Formula  Symmetry  Case  Functional  Volume per atom [Å³/atom]  experimental value
Al4 As2 P1 Sb1  R3m  -  SevenNet-l3i5 (machine-learned potential)  24.4  -
Mo4 S4 Se1 Te3  Pm  +1% (001) biaxial strain  PET-OMat-S+D3(BJ) (machine-learned potential)  21.0  -
Au1 Li4  R-3m  -  PET-OMAD-S (machine-learned potential)  17.5  -
Al1 As1 Ga5 P5  Cm  under 1.5 GPa  GFN1-xTB (tight binding)  23.0  -
cubic RbCdF3  -  -  DFT-PBEsol  17.5  -
As1 Br1 Cd2  P3m1  -  AM05  31.3  -
fluorite-type CoSi2  -  -3% (001) biaxial strain  AM05  12.2  unstrained CoSi2 (Fm-3m): volume = 12.87 Å³/atom (diffraction)
Hf1 S4 Zr1  P-3m1  -  PBE+D3(BJ)  21.7  -